Calculated properties

## D03 Cu3Sn
PBE results
cell volume per atom: 14.7 Å^3/atom
experimental value: Cu3Sn (Cmcm): volume 14.29 Å³/atom (293 K, diffraction)

## NaInSe2 in R-3m
PBE results
cell volume per atom: 25.3 Å^3/atom
experimental value: volume 23.79 Å³/atom (diffraction)